Computed values

| formula | space group | case | theory | remark | result | expt. |
|---|---|---|---|---|---|---|
| rhombohedral ordered MgSe₀.₅Te₀.₅ | R3m | - | DFT-r2SCAN | - | formation energy from the elements -1.24 eV per atom | - |
| HfPdAl | F-43m | on the lattice of HfAuAl | PET-OMat-S (machine-learned potential) | without LO-TO splitting | top zone-centre optical mode 208 cm-1 | - |
| zinc-blende CdS | F-43m | - | PBEsol+U | - | volume 24.8 Å³ per atom | volume 24.81 Å³/atom (diffraction) |
| HfZrTiN3 | P3m1 | - | AM05 | - | DOS within ~0.2 eV of E_F 0.329 states/eV per atom | - |
| trigonal GeSiCSn | P3m1 | - | vdW-DF2 | - | volume 21.6 Å³ per atom | - |
| monoclinic MgGa₂S₂Se₂ | C2 | +2.25% biaxial strain in (001), no Poisson relaxation | DFT-PBEsol | doubtful | strain energy E_s 6.316 meV/atom | - |
| hexagonal In₂GaAlO₆ | P6̄m2 | +1% uniaxial strain parallel to [0001] | MACE-MPA-0 (machine-learned potential) | - | strain energy E_s 0.758 meV/atom; uniaxial stress (tension positive) 2.051 GPa | - |
| orthorhombic ordered Ge₀.₃Si₀.₇ | Imm2 | - | GFN1-xTB (tight binding) | - | volume 22.7 Å³ per atom | - |